DFT results

When HfZrSnO6 (P3m1) is calculated with r2SCAN meta-GGA, the mean electron effective mass is 0.76 m_e.
When rhombohedral lanthanum chromium oxide (-1.5% biaxial strain in the (10-10) plane) is calculated with mBJ (remark: doubtful), the mean electron effective mass is 1.52 m_e.
When YCuS2 (R-3m) is calculated with revTPSS, the mean electron effective mass is 0.65 m_e.
When Mg6Te5Se (C2/m) (-2.4% uniaxial strain along [010]) is calculated with TASK, the mean electron effective mass is 0.28 m_e.
We ran r2SCAN+D4 on C9H11ClN2O (P-1) (remark: doubtful) and found that its mean electron effective mass is 4.96 m_e.
When Zn6S2Te3Se (P1) (at 4 GPa) is calculated with BEEF-vdW, the mean electron effective mass is 0.13 m_e.
We ran DFT-LDA on C12H14N4O6Zn (P-1) (at 2 GPa) and found that its mean electron effective mass is 1.63 m_e.
When SrHfPb2O6 (F-43m) is calculated with HSE06 hybrid DFT, the mean electron effective mass is 0.37 m_e.
We ran DFT (PBEsol) on La4SnPbO10 (P2/m) (+3% uniaxial strain along [010]) and found that its mean electron effective mass is 0.37 m_e.
When K2SrCd2Te4 (C2/m) is calculated with r2SCAN meta-GGA, the mean electron effective mass is 0.24 m_e.
When CaAgTeI (R-3m) is calculated with r2SCAN+D3(BJ), the mean electron effective mass is 0.31 m_e.
When C8O4Se2 (Pca21) is calculated with PBEsol+D3(BJ), the mean electron effective mass is 2.90 m_e.
When C22H18O2 (P-1) (at 3 GPa) is calculated with r2SCAN+D3(BJ) (remark: doubtful), the mean electron effective mass is 4.48 m_e.
When Se2S (P1) (-3.6% biaxial strain in the (001) plane) is calculated with rev-vdW-DF2, the mean electron effective mass is 0.29 m_e.
When In2H2FBr3 (P3m1) is calculated with DFT-LDA (remark: doubtful), the mean electron effective mass is 0.51 m_e.
We ran r2SCAN meta-GGA on Cu4InGaAl2S8 (Amm2) (+1% uniaxial strain along [100]) and found that its mean electron effective mass is 0.22 m_e.
When C4H9NO4Te (Pc) is calculated with r2SCAN+D3(BJ), the mean electron effective mass is 1.25 m_e.
When NaGaS2 (I-42d) is calculated with HSE06 hybrid DFT, the mean electron effective mass is 0.29 m_e.
When Ga4Al3P6As (R3m) (-1% biaxial strain in the (10-10) plane) is calculated with r2SCAN meta-GGA, the mean electron effective mass is 0.37 m_e.
When Y6ScInN8 (P2/m) (-0.8% uniaxial strain along [100]) is calculated with DFT (PBEsol), the mean electron effective mass is 0.21 m_e.
We ran HSE06 hybrid DFT on SrGeOSe2 (P212121) and found that its mean electron effective mass is 0.31 m_e.
We ran HSE06 hybrid DFT on wurtzite GaAs (P63mc) (-3% biaxial strain in the (11-20) plane) and found that its mean electron effective mass is 0.15 m_e. In experiments on unstrained GaAs (zinc blende, F-43m), the electron mass is 0.067 m_e (literature value).
When Na2ZnSiTe4 (I-4) is calculated with DFT (PBEsol), the mean electron effective mass is 1.42 m_e.
We ran mBJ on SiC2N4 (Pn-3m) (+3% biaxial strain in the (001) plane, other dimensions held) and found that its mean electron effective mass is 1.31 m_e.